Lu2TeS2 in Immm
functional: r2SCAN+rVV10
shear modulus: 30 GPa
Young's modulus: 77 GPa

terbium yttrium nitride Tb₄YN₃ in P6₃/mmc
functional: DFT (r2SCAN)
shear modulus: 57 GPa
Young's modulus: 142 GPa

Cs₄Si₄Te₃Se₇ in Cc
functional: r2SCAN+rVV10
calculated band gap: 2.45 eV

lutetium tantalum carbide LuTaC₂ in R3̄m
functional: DFT (r2SCAN)
density: 12.68 g/cm³
energy above competing phases: -97 meV/atom
cohesive energy: 7.63 eV/atom
states at Fermi level: 0.13 per eV per atom

yttrium iridium silicide Y₅Ir₂Si in I4/mcm
functional: DFT (r2SCAN)
shear modulus: 24 GPa
Young's modulus: 65 GPa

Pd₂I₃Br in C222₁
functional: DFT (r2SCAN)
density: 5.69 g/cm³
energy above competing phases: 2 meV/atom
cohesive energy: 2.55 eV/atom

B1 PtC, (110) facet
functional: DFT (r2SCAN)
work function: 5.32 eV

erbium copper oxide ErCuO₂ in P6₃/mmc
functional: hybrid DFT (HSE06)
density: 7.32 g/cm³
energy above competing phases: -11 meV/atom

Ge₂SiO₆ in P4₂/mnm, temperature: 300
functional: DFT (r2SCAN)
lattice thermal conductivity along c at 300 K by the Boltzmann equation in r2SCAN: 42.40 W/(m K)

Nb₅C₄N in R3m
functional: anisotropic Eliashberg theory in r2SCAN
superconducting temperature by anisotropic Eliashberg theory in r2SCAN: 17.5 K

BaSrPH in P21/c
functional: r2SCAN+rVV10
energy of formation: -1.05 eV per atom

NbSiSe in P4/nmm
functional: DFT (r2SCAN)
density: 5.80 g/cm³
energy above competing phases: 26 meV/atom
cohesive energy: 5.30 eV/atom
states at Fermi level: 0.36 per eV per atom

ThPt2Sn in P63/mmc
functional: DFT (r2SCAN)
net moment: 0.00 μB per atom

potassium cadmium phosphide KCd₄P₃ in R3̄m, (101̄4) facet
functional: r2SCAN+rVV10
ionization potential: 3.85 eV

Ba4ZnGaN4 in Cmmm
functional: DFT (r2SCAN)
field gradient Vzz at Ga: -23.68 10²¹ V/m²
asymmetry η of the gradient at Ga: 0.09
quadrupole resonance frequency of ⁶⁹Ga: 49.01 MHz
quadrupole coupling of ⁶⁹Ga: 97.89 MHz

CeCuS2 in P21/c
functional: hybrid DFT (HSE06)
calculated band gap: 2.09 eV

TlSbSe2 in P-1
functional: Boltzmann equation in r2SCAN+rVV10
share of the lattice thermal conductivity that is tunnelling between modes at 300 K by the Boltzmann equation in r2SCAN: 28.59 %
ratio of the best direction's lattice thermal conductivity to the worst's at 300 K by the Boltzmann equation in r2SCAN: 1.94
lattice thermal conductivity in its worst direction at 300 K by the Boltzmann equation in r2SCAN: 0.34 W/(m K)
mean width of the phonons, as a share of their frequency, at 300 K by the Boltzmann equation in r2SCAN: 6.78 %
mean lattice thermal conductivity in r2SCAN with dispersion forces at 300 K: 0.50 W/(m K)

AgCu3O2 in R-3m, temperature: 900, bands: hse06, carriers: holes, doping: 19
functional: r2SCAN's bands fitted to HSE06's (with spin-orbit coupling)
band gap of the bands used, in HSE06 with spin-orbit coupling: 1.82 eV

beryllium phosphide BeP₂ in C2/c, carriers: electrons
functional: PBEsol, with HSE06's band energies
electron mobility from full matrix elements, along the best axis: 570 cm²/(V s)
weighted electron mobility, the mobility times the density-of-states mass to the power 3/2: 710 cm²/(V s)
momentum relaxation time of electrons: 120 fs
size of the Seebeck coefficient with 10¹⁸ electrons per cm³, by that model: 460 μV/K
acoustic phonons' share of the electrons' resistance, to the nearest 5%: 20 %
electrons' density-of-states mass on HSE06's bands: 1.31 mₑ

rhenium osmium carbide Re₂OsC in P6̄m2
functional: DFT (r2SCAN)
density: 19.61 g/cm³
energy above competing phases: 34 meV/atom
cohesive energy: 7.75 eV/atom
states at Fermi level: 0.38 per eV per atom

gallium aluminum oxide GaAlO₃ in R32
functional: DFT (r2SCAN)
remark: the crystal is unstable
energy given off in reacting with ice: 0.51 eV per molecule

BaMgHgSb2 in Pnma, temperature: 600, bands: hse06, carriers: electrons, doping: 19
functional: r2SCAN's bands fitted to HSE06's (with spin-orbit coupling)
band gap of the bands used, in HSE06 with spin-orbit coupling: 0.39 eV

sodium calcium lanthanum telluride Na₆CaLaTe₂ in P4/nmm, (111) facet
functional: DFT (r2SCAN)
surface energy: 0.30 J/m²

vanadium tungsten oxide V₂W₂O₁₁ in C2/m
functional: r2SCAN+U
volume: 13.2 Å³ per atom

lanthanum nickel hydride LaNiH₄ in Cmcm, (100) facet, spin-restricted
functional: DFT (r2SCAN)
work function: 2.66 eV

zinc-blende BeS in F-43m
functional: DFT (r2SCAN)
energy of formation: -1.22 eV per atom
measured: formation enthalpy -233 kJ/mol (298 K, thermochemical tables)

Li3Hf4Ni4In3Sn in R3m, temperature: 300
functional: Boltzmann equation in r2SCAN
mean lattice thermal conductivity at 300 K by the Boltzmann equation in r2SCAN: 7.98 W/(m K)
lattice thermal conductivity in its worst direction at 300 K by the Boltzmann equation in r2SCAN: 7.86 W/(m K)
ratio of the best direction's lattice thermal conductivity to the worst's at 300 K by the Boltzmann equation in r2SCAN: 1.05
mean width of the phonons, as a share of their frequency, at 300 K by the Boltzmann equation in r2SCAN: 0.62 %
share of the lattice thermal conductivity that is tunnelling between modes at 300 K by the Boltzmann equation in r2SCAN: 1.86 %

ScYTe₂Se₂ in P2₁/c
functional: DFT (r2SCAN)
remark: with spin-orbit coupling
energy above competing phases: 81 meV/atom

In₅Se₂S₄ in R3̄m
functional: DFT (r2SCAN)
density: 5.37 g/cm³
energy above competing phases: 93 meV/atom
cohesive energy: 3.26 eV/atom
states at Fermi level: 0.17 per eV per atom

cesium rubidium manganese oxide Cs₂Rb₄Mn₂O₅ in P4₂/mnm
functional: r2SCAN+U
volume: 24.0 Å³ per atom

PbSn2O6 in Pbcn
functional: hybrid DFT (HSE06)
calculated band gap: 1.86 eV

cadmium tin phosphide CdSnP₂ in P4̄m2
functional: hybrid DFT (HSE06)
energy of formation: -0.14 eV per atom
measured: CdSnP2 (I-42d): formation enthalpy -89.8 kJ/mol